Q: What does GGA-PBEsol give for Lu3ScO6 (R-3, no. 148)?
A: The volume is 13.2 Å³/atom.

Task: estimate the derived from a Pourbaix diagram (r2SCAN+U, with tabulated energies of ions and oxides) result for copper cobaltite (I4_1/amd, no. 141).
Answer: largest driving force per Co atom to decompose in water at pH 14 from 0.6 to 1.5 V 0.29 eV

Q: What does HSEsol give for K4YAc6Cl25 (Pm, no. 6)?
A: The magnetic moment is 0.00 μB/atom.

Q: What does r2SCAN+rVV10 give for ScSn2TaO6 (R3m, no. 160)?
A: The volume is 13.7 Å³/atom.

Task: estimate the r²SCAN result for KCu3RuSe4 (P2, no. 3).
Answer: theoretical band gap 0.00 eV

Q: What does r2SCAN+U give for LiMn5O6 (C222, no. 21)?
A: The magnetic moment is 0.33 μB/atom.

Task: estimate the r²SCAN result for Tl2TeO6 (P312).
Answer: theoretical band gap 0.00 eV

Q: What does r2SCAN+rVV10 give for Tl2Pb2Te3 (Fdd2, no. 43)?
A: The magnetic moment is 0.00 μB/atom.

Q: What does r²SCAN give for sodium silanide (Cm, no. 8)?
A: The magnetic moment is 0.00 μB/atom.

Q: What does r²SCAN give for Mn9Be4Al3 (I4/mmm, no. 139)?
A: The magnetic moment is 1.18 μB/atom.

Q: What does GGA-PBE give for kesterite Cu2ZnSiTe4?
A: The formation energy is -0.18 eV/atom.

Task: estimate the GGA-PBE result for LaPt5 (P6/mmm).
Answer: density 16.20 g/cm³, energy above competing phases -94 meV/atom, cohesive energy 6.08 eV/atom and states at Fermi level 0.72 per eV per atom

Q: What does r²SCAN give for Sc6Sn2B3 (I4/mmm)?
A: The formation energy is -0.42 eV/atom.

Task: estimate the r2SCAN+D4 result for PH4Cl3 (Cmc2_1, no. 36).
Answer: magnetic moment 0.00 μB/atom

Task: estimate the r2SCAN+rVV10 result for calcium hafnate (Pnma, no. 62).
Answer: formation energy -3.64 eV/atom
As measured, CaHfO3 (Pnma) has a formation enthalpy of -3.755 eV/atom (298 K).

Task: estimate the r²SCAN result for V4FeZnB4 (P4/m, no. 83).
Answer: largest atomic moment 2.07 μB, magnetisation 0.33 T, size of the spin polarisation at Fermi level 14 % and lead of parallel spins over the best other order 24 meV per magnetic atom